orthorhombic MgNiGaO4 (Imma, no. 74) ((100)-plane biaxial strain: +0.5%) was studied in r2SCAN, where its net magnetic moment equals 0.14 μB/atom.
hexagonal IrGa (P6_3/mmc, no. 194) was studied in PBEsol, where its formation energy equals -0.12 eV/atom. Experimentally, IrGa (Pm-3m) has a formation enthalpy of -86.6 kJ/mol, or -0.4488 eV/atom (298 K, direct synthesis calorimetry).
Within r2SCAN+rVV10, rhombohedral LuCr2AlO6 (R3, no. 146) is found to have a formation energy of -3.00 eV/atom.
Within AM05, MoMnAs (P4/nmm) (remark: doubtful: it includes the strain energy of another functional's geometry) is found to have an energy relative to the F-43m order of 294.4 meV/atom.
cubic Ca2ZnGe (Fm-3m, no. 225) was studied in PET-OMat-S (machine-learned potential), where its shear modulus (Hill average) equals 29.85 GPa, its Young's modulus (Hill average) equals 70.60 GPa, its elastic constant C11 equals 71.37 GPa, its elastic constant C12 equals 19.91 GPa, its elastic constant C44 equals 32.97 GPa and its Poisson's ratio (Hill average) equals 0.182.
orthorhombic nitrogen (N) (Immm, no. 71) (under an applied pressure of 3 GPa) was studied in HSE06+BSE, where its median energy of the optical transitions equals 12.54 eV.
Within HSE06, trigonal K2MgCoH6 (P-3m1, no. 164) (under an applied pressure of 2.5 GPa) is found to have a volume of 12.9 Å³/atom.
monoclinic ReSnTeS2Se (Cm, no. 8) ((010)-plane biaxial strain: -1.5%) was studied in HSE06, where its density of states within about 0.4 eV of the Fermi level equals 0.278 states/eV per atom.
Within PBEsol, trigonal SnPdTe3Se (P3m1, no. 156) is found to have a formation energy of -0.23 eV/atom.
Within LDA, orthorhombic CrNi2 (Fmmm, no. 69) is found to have a density of states within about 0.4 eV of the Fermi level of 1.138 states/eV per atom and a largest spin moment on one atom of 0.547 μB.
Within rev-vdW-DF2, monoclinic Hf2Ti2SnS10 (C2/m, no. 12) (under an applied pressure of 6 GPa) is found to have a volume of 18.7 Å³/atom.
Within MACE-MPA-0+D3(BJ) (machine-learned potential), rhombohedral MgCd4S3Te2 (R3m, no. 160) (uniaxially strained by +1.5% along [0001]) is found to have a volume of 28.9 Å³/atom.
Within PBEsol, TaW5Mo4 (P4/mmm) (+1.5% biaxial strain in the (001) plane) is found to have an energy relative to the unstrained cell of 11.04 meV/atom and a mean in-plane stress, positive in tension of 7.641 GPa.
Within HISS, monoclinic PdNiGe2 (P2_1/m, no. 11) (-3.6% [001] uniaxial strain, lateral dimensions fixed) is found to have a calculated band gap of 0.00 eV.
hexagonal MoWTe4 (P-6m2, no. 187) was studied in r2SCAN+rVV10 (remark: doubtful), where its hole mass (harmonic mean over directions) equals 1.288 m_e.
Within MACE-MPA-0 (machine-learned potential), monoclinic Ba4RuAu (C2/m, no. 12) (remark: without LO-TO splitting) is found to have a highest zone-center phonon frequency of 94 cm-1.
NbSe (P63/mmc) was studied in r2SCAN, where its bulk modulus equals 156 GPa.
trigonal LaLuAl2O6 (P-3m1, no. 164) (under an applied pressure of 15 GPa) was studied in PBEsol, where its volume equals 11.5 Å³/atom.
Cd2GaBiO6 (R3) (on the lattice of Mg2GaBiO6) was studied in TPSSh, where its calculated band gap equals 1.49 eV.
tetragonal tricalcium silicate (Ca3SiO5) (I4/mcm, no. 140) was studied in rigid-ion Morse (force field), where its volume equals 12.3 Å³/atom. Measurements on Ca3SiO5 (Cm) find a volume of 13.36 Å³/atom (diffraction).
hexagonal Mn6BSi2 (P-62m, no. 189) (ferromagnetic) was studied in r2SCAN, where its refractive index at 589 nm equals 3.081, its refractive index at 193 nm equals 1.883 and its extinction coefficient at 193 nm equals 2.220.
Within HSE06, tetragonal Ni6CuAgGa4 (I4/mmm, no. 139) ((100)-plane biaxial strain: +2%) is found to have a calculated band gap of 0.00 eV.
Within HSE06, La2STeH2 (P-3m1) (+1% uniaxial strain along [1-100]) is found to have a calculated band gap of 2.50 eV.
Within PBEsol, cubic Cr7Ge (Pm-3, no. 200) (remark: without LO-TO splitting) is found to have a highest zone-center phonon frequency of 325 cm-1.